Calculated properties

Ga₂Al₃BN₆ in #146 was studied in DFT-r2SCAN, where its hole conductivity effective mass (directional harmonic mean) equals 0.690 m0. Within DFT-r2SCAN, BaCu3O4 in Cmmm (-2.25% uniaxial strain along [100]) (remark: doubtful) is found to have a largest on-site spin moment of 0.518 Bohr magnetons. Within DFT-PBEsol, Cs₃RbRhO₄ in #8 (shear strain of +5.4% between the [010] and [100] directions) is found to have a largest on-site spin moment of 1.525 Bohr magnetons, an E_strain of 2.260 meV/atom and a shear stress τ of 0.574 GPa. Within DFT-HSE06, Mg₂SnTe₃ in #164 is found to have a lowest zone-centre optic mode frequency (negative when imaginary) of 52.77 cm^-1. LaCu₆As₂ in #123 was studied in DFT-HSE06 (remark: doubtful: it includes the strain energy of another functional's geometry), where its enthalpy of formation equals -0.42 eV atom⁻¹. NbW₂Mo₈ in #12 was studied in DFT-r2SCAN, where its distance from niobium to the closest atom in its first coordination shell equals 2.752 Å and its longest Nb–neighbour distance in the first coordination sphere equals 2.763 Å. CoP2O6 in P-31m was studied in LAK (remark: not the ground state; doubtful: it includes the strain energy of another functional's geometry), where its enthalpy of formation equals -2.02 eV atom⁻¹. Within GFN1-xTB (tight binding), SiC (silicon carbide) in #115 is found to have a V/N of 11.3 A^3/atom. Experimentally, SiC (27-layer polytype, R3m) has a volume of 10.34 Å³/atom (diffraction). Within MACE-MPA-0 (machine-learned potential), MoFeIr2 in P4/mmm (+2.4% uniaxial strain along [001]) is found to have an E_strain of 9.986 meV/atom and a tension-positive uniaxial stress of 9.499 GPa. Within PET-MAD-S 1.6 (machine-learned potential), PbSn₃TeSe₃ in #38 is found to have an enthalpy of formation of -0.44 eV atom⁻¹. Within DFT-HSE06, Cd5S3SeTe in R3m (at 8 GPa) is found to have a N(E) within ~0.2 eV of EF of 0.074 states/eV per atom. Pd₃Au₂Sn₃ in #166 was studied in PET-OMAD-S (machine-learned potential), where its compression modulus equals 114 GPa.